Q: What does hybrid DFT (HSE06) give for a 2D sheet of InS (two layers, turned 180°, S over In)?
A: The theoretical smallest direct gap is 2.287 eV.

Q: What does DFT (PBE) give for Nb2HfCN2 in I4/mmm?
A: The formation energy is -1.05 eV/atom.

Q: What does GLLB-SC give for PdBrCl in P2/c (2 + 2 superlattice)?
A: The mean electron effective mass is 0.75 m_e.

Q: What does DFT (PBE) give for LaPd2Ge2 in I4/mmm?
A: The density of states within about 0.4 eV of the Fermi level is 0.585 states/eV per atom.

Q: What does PBE+D3(BJ) give for a 2D sheet of MoSTe (two layers, parallel, Te over S)?
A: The theoretical band gap is 0.00 eV.

Task: estimate the PET-OMat-S (machine-learned potential) result for Ag2Cu2NiPdSn2 in Pm (2 + 2 superlattice).
Answer: volume 16.1 Å³/atom

Q: What does HSE06@PBE give for a 2D sheet of WSeTe (two layers, turned 180°, Se over Te)?
A: The theoretical smallest direct gap is 1.436 eV.

Task: estimate the rVV10 result for a 2D sheet of CrSe2 (two layers, turned 180°, Se over Cr).
Answer: lattice constant a 3.497 Å, mean distance to the nearest neighbour 2.512 Å, height between the outermost atoms 8.990 Å and spacing of the two layers' centres 5.998 Å

Q: What does PBE+D3(BJ) give for a 2D sheet of VS2 (two layers, parallel, S over a deeper S)?
A: The work function is 5.51 eV.

Q: What does WC give for CoIr in P-3m1 (2 + 2 superlattice)?
A: The density of states within about 0.4 eV of the Fermi level is 1.102 states/eV per atom, the spin polarisation near the Fermi level is -3.27 % and the largest spin moment on one atom is 1.610 μB.

Q: What does DFT-LDA give for a sheet of GeBrI (two layers, turned 180°, I over Ge)?
A: The binding energy of the two layers is 0.148 J/m².

Task: estimate the PET-OMat-S (machine-learned potential) result for MnCoPtNi in P4/mmm.
Answer: bulk modulus 166 GPa

Task: estimate the DFT (r2SCAN) result for Cs2V2I3Br3 in P-6m2 (1 + 1 superlattice).
Answer: density 4.390 g/cm³, mean distance to the nearest neighbour 2.987 Å, lattice constant a 8.011 Å, lattice constant c 6.726 Å, mean distance from Br to its 2 nearest neighbours 2.659 Å and mean distance from I to its 2 nearest neighbours 2.854 Å

Task: estimate the DFT (PBEsol) result for InGa2AlAs2P2 in Pm (2 + 2 superlattice).
Answer: density 4.502 g/cm³, mean distance to the nearest neighbour 2.416 Å, lattice constant a 6.930 Å, lattice constant b 4.003 Å, lattice constant c 13.31 Å and β of the conventional cell 100.0 °

Q: What does DFT (PBEsol) give for In2AlGaSb4 in Pm (1 + 1 superlattice)?
A: The theoretical band gap is 0.00 eV.

Q: What does HSE06+D3(BJ)-ATM give for a 2D sheet of HfSe2 (two layers, turned 180°, Se over Se)?
A: The electron affinity is 4.95 eV.

Q: What does r2SCAN+D3(BJ) give for a sheet of TaS2 (two layers, parallel, S over a deeper S)?
A: The lattice constant a is 3.369 Å, the mean distance to the nearest neighbour is 2.466 Å, the height between the outermost atoms is 8.985 Å and the spacing of the two layers' centres is 5.949 Å.

Task: estimate the DFT (PBE) result for Ti2FeNiSn2 in P-4m2 (2 + 2 superlattice).
Answer: volume 17.9 Å³/atom

Q: What does revPBE give for PdPtGeSi in Pmn2_1 (2 + 2 superlattice)?
A: The density of states within about 0.4 eV of the Fermi level is 0.261 states/eV per atom.

Task: estimate the MACE-MPA-0 (machine-learned potential) result for WC-type NbN.
Answer: volume 10.9 Å³/atom
As measured, NbN (P-6m2) has a volume of 10.44 Å³/atom (diffraction).

Task: estimate the WC result for Ba2Sb in I4/mmm.
Answer: volume 40.8 Å³/atom

Task: estimate the MACE-MPA-0 (machine-learned potential) result for CoNiSSe in P3m1 (1 + 1 superlattice).
Answer: formation energy -0.21 eV/atom

Task: estimate the MACE-MPA-0 (machine-learned potential) result for CdZnSeS in P-4m2 (2 + 2 superlattice).
Answer: volume 24.9 Å³/atom

Q: What does PBE+D3(BJ) give for VSnS4 in P-3m1?
A: The lattice constant a is 3.476 Å, the lattice constant c is 11.24 Å, the density is 4.204 g/cm³, the mean distance to the nearest neighbour is 2.471 Å and the mean distance from S to its 3 nearest neighbours is 2.471 Å.